SnTiZrPb3O9 [Cm] by mBJ → hole effective mass (harmonic mean over directions) 0.839 m_0
C18H8B2N4O4 [P-1], at 2 GPa by LDA (remark: doubtful) → hole effective mass (harmonic mean over directions) 0.900 m_0
AlMgNO [Pmc2_1] by LDA → hole effective mass (harmonic mean over directions) 1.394 m_0
2H-CuAlO2 [P63/mmc], +2.4% uniaxial strain along [11-20], other dimensions held by GGA-PBEsol (remark: doubtful) → hole effective mass (harmonic mean over directions) 6.110 m_0 [measured: unstrained CuAlO2 (delafossite 3R, R-3m): hole mass 0.9 m_e (single crystal, in the basal plane, 300 K, ARPES)]
AlGaSe3 (aluminum gallium selenide) [Pmm2] by r²SCAN → hole effective mass (harmonic mean over directions) 0.832 m_0
zinc thiogallate (ZnGa2S4) [P-3m1] by rev-vdW-DF2 → hole effective mass (harmonic mean over directions) 0.516 m_0
CdGeZn2O4 [P2/m] by LDA → hole effective mass (harmonic mean over directions) 0.659 m_0
C10H4N2S2 [P2_1/c], +2% isotropic strain within the (010) plane by rVV10 → hole effective mass (harmonic mean over directions) 2.555 m_0
lanthanum oxyorthosilicate (La2SiO5) [C2/c], +3% isotropic strain within the (001) plane by GGA-PBEsol (remark: doubtful) → hole effective mass (harmonic mean over directions) 2.418 m_0
ZnPb3STe3 [R3m] by r²SCAN → hole effective mass (harmonic mean over directions) 0.458 m_0, C11 38.64 GPa, C12 20.22 GPa, C13 20.19 GPa, C33 59.48 GPa
C7H4I2Se [P2_1/m] by r²SCAN+D3(BJ)-ATM (remark: doubtful) → hole effective mass (harmonic mean over directions) 1.502 m_0
C8H6O2 [P2_1/c] by r²SCAN+D4 (remark: doubtful) → hole effective mass (harmonic mean over directions) 4.556 m_0
LiLa2FeO6 (lithium lanthanum iron oxide) [R-3], -2% isotropic strain within the (11-20) plane by HSE (remark: not the ground state) → hole effective mass (harmonic mean over directions) 1.316 m_0, largest local magnetic moment (spin contribution) 2.677 μB, E(ε) − E(0) 7.639 meV per atom, average in-plane normal stress (+ tensile, − compressive) -5.750 GPa
PbRuO3 (lead ruthenium oxide) [P2_1/m], at 4 GPa by rVV10 (remark: doubtful: the gap is so narrow that the bands may be inverted) → hole effective mass (harmonic mean over directions) 0.463 m_0
Na3Ba3Sb2Bi [P-62m], at 3 GPa by GGA-PBEsol → hole effective mass (harmonic mean over directions) 0.194 m_0
β-lithium nitride [P6_3/mmc], [11-20], [1-100] shear strain component = +3% by HLE16 → hole effective mass (harmonic mean over directions) 1.219 m_0